At the GGA-PBE level, Ti2PdNiSi4 (Pm) (pressure: 1.5 GPa) shows a theoretical band gap of 0.0 eV.
According to r²SCAN, Pb2OF2 (C2/m) (with the lattice vectors of Sn2OF2) has a theoretical band gap of 3.0 eV.
At the GGA-PBE level, Zn2ScAl3O8 (R-3m) (+1.6% biaxial strain in the (0001) plane) shows a theoretical band gap of 3.6 eV.
At the GGA-PBE level, Ga2AlBN4 (Cm) shows a theoretical band gap of 2.9 eV.
In experiments on Ba0.5Sr0.5TiO3 (alloy, Pm-3m), the optical gap is 3.05 eV (film, spin-coated at 5500 rpm on Si(100), annealed 850 C, reflectance Tauc plot). According to GGA-PBE, BaSrTi2O6 (Fm-3m) has a theoretical band gap of 1.8 eV.
According to LDA, TaVO5 (Cmmm) has a theoretical band gap of 0.0 eV.
According to LDA, Ge2InGaTe5 (P3m1) has a theoretical band gap of 0.0 eV.
Measurements on Cd0.5Zn0.5S0.5Se0.5 (wurtzite, P63mc) find a band gap of 2.43 eV (film, 300 K, optical transmission). At the HSE level, CdZnSSe (R3m) shows a theoretical band gap of 1.7 eV.
At the GFN1-xTB (tight binding) level, TiPt3S6Se2 (P3m1) (-2.4% equibiaxial strain in (0001)) shows a theoretical band gap of 0.0 eV.
At the r²SCAN+rVV10 level, MgPbSe2 (P4mm) (pressure: 2 GPa) shows a theoretical band gap of 0.3 eV.
Measurements on unstrained SiZrO4 (body-centred tetragonal, I41/amd) find a band gap of 6.5 eV (approximate). According to GLLB-SC, SiZrO4 (I-4m2) (-3.6% biaxial strain in the (001) plane) has a theoretical band gap of 6.0 eV.
Measurements on Ga3In2N5 (alloy, P63mc) find a band gap of 2.05 eV (film, optical transmission). At the HSEsol level, Ga3In2N5 (R-3m) shows a theoretical band gap of 1.3 eV.
According to AM05, NbVN2 (Pmm2) (-0.8% biaxial strain in the (001) plane) has a theoretical band gap of 0.0 eV.
At the GGA-PBEsol level, Li12Mn4SO11 (Amm2) (+2% equibiaxial strain in (010)) (remark: not the ground state) shows a theoretical band gap of 0.0 eV.
According to MS2, ZrTa3Nb4N8 (P3m1) (pressure: 6 GPa) has a theoretical band gap of 0.0 eV.
According to HSE, sinoite (Si2N2O) has a theoretical band gap of 6.4 eV.
According to GW (G₀W₀@PBE), rhombohedral perovskite CsGeCl3 (with the lattice vectors of CsGeBr3) has a theoretical band gap of 3.5 eV.
At the GLLB-SC level, AlBN2 (Amm2) shows a theoretical band gap of 4.8 eV.
According to PBE0@PBE, MgCd2ZnTe4 (Cm) (+2% biaxial strain in the (001) plane, other dimensions held) has a theoretical band gap of 2.2 eV.
In the lab, unstrained SiC (4H polytype, P63mc) shows a band gap of 3.26 eV. At the GFN1-xTB (tight binding) level, 10H-SiC (P3m1) (+2% axial strain in the [0001] direction) shows a theoretical band gap of 2.2 eV.
According to LDA, VNbSe4 (Cmmm) (ε_biax = +2% in the (001) plane, all other strains zero) has a theoretical band gap of 0.0 eV.
At the LDA level, TaPtAl2 (I4/mmm) shows a theoretical band gap of 0.0 eV.
According to GLLB-SC, scheelite-type CaSeO4 (with the lattice vectors of CaMoO4) has a theoretical band gap of 5.9 eV.
According to GGA-PBEsol, NaYGe2O6 (P4/mmm) (pressure: 4 GPa) has a theoretical band gap of 1.4 eV.